DFT results

crystal  space group  functional  remark  average volume per atom [Å3/atom]  lab value
ZrSHBr  #160  r2SCAN+D3(BJ)-ATM  -  18.1  -
ordered InP<sub>0.25</sub>Sb<sub>0.75</sub>  #8  PET-OMat-S (machine-learned potential)  -  33.9  -
LiBi3O4At2  Amm2  HSE06  -  21.8  -
Ru<sub>2</sub>Co<sub>2</sub>CuAl<sub>5</sub>  #123  r2SCAN  -  12.5  -
SrAsP<sub>2</sub>  #8  LDA  -  21.7  -
SnAu2F8  P-1  r2SCAN+D3(BJ)-ATM  -  14.6  -
Al<sub>6</sub>PAs<sub>5</sub>  #146  PBEsol  -  22.5  -
NdTe<sub>3</sub>  #63  rVV10  -  32.5  NdTe3 (Ama2): volume = 30.64 Å³/atom (diffraction)
MgAg<sub>2</sub>GeTe<sub>4</sub>  #121  HSE06  -  32.1  -
LuCuCoP<sub>2</sub>  #119  MACE-MPA-0 (machine-learned potential)  -  13.8  -
ordered PbSbO<sub>2</sub>I<sub>0.5</sub>Cl<sub>0.5</sub>  #38  MACE-MPA-0 (machine-learned potential)  -  21.5  -
AgPd<sub>7</sub>Al  #44  PBEsol  -  14.6  -
Sr<sub>2</sub>CaI<sub>6</sub>  #12  PET-MAD-S 1.6+D3(BJ) (machine-learned potential)  -  43.3  -
In<sub>2</sub>Al<sub>3</sub>GaP<sub>4</sub>As<sub>2</sub>  #5  GFN1-xTB (tight binding)  -  23.2  -
ordered Sn<sub>0.5</sub>Si<sub>0.5</sub>AsS  #1  vdW-DF2  -  28.7  -
ordered In<sub>2</sub>Al<sub>0.5</sub>Ga<sub>2.5</sub>As<sub>4</sub>Bi  #5  r2SCAN  -  26.8  -
IrPdSi<sub>2</sub>  #26  PET-MAD-S 1.6 (machine-learned potential)  -  14.5  -
Ba<sub>3</sub>Mo<sub>2</sub>O<sub>9</sub>  #167  PBEsol  -  14.4  -
CuAg<sub>3</sub>Sb<sub>4</sub>S<sub>8</sub>  #6  r2SCAN  -  23.0  -
Sr<sub>6</sub>N<sub>2</sub>OF<sub>3</sub>  #12  AM05  -  18.5  -
AsSe<sub>2</sub>  #12  r2SCAN+D3(BJ)  -  24.8  -
Co<sub>7</sub>Ag<sub>3</sub>  #38  r2SCAN  -  13.2  -
YCuSTe  P21/c  r2SCAN  -  21.7  -
SnS<sub>2</sub>  #12  r2SCAN+D3(BJ)  -  23.0  -
WTi2VC4  C2/m  PBEsol  -  9.7  -
U<sub>2</sub>CoPtSn  #26  MS0  doubtful  19.0  -
Ti<sub>5</sub>Zn<sub>4</sub>Al  #123  PBEsol  -  15.0  -
ordered Hf<sub>0.5</sub>Zr<sub>0.5</sub>Se<sub>2</sub>I<sub>2</sub>  #1  HSE06+D3  -  32.9  -
UPtGe  #44  PET-OMat-S (machine-learned potential)  -  19.6  volume = 19.36 Å³/atom (diffraction)
ZnSiO<sub>3</sub>  #30  HSE06  -  8.6  ZnSiO3 (C2/c): volume = 11.05 Å³/atom (diffraction)
Sr<sub>4</sub>Te<sub>3</sub>  #12  r2SCAN  -  41.4  -
MgAl<sub>2</sub>HfO<sub>6</sub>  #146  HSE06  -  9.7  -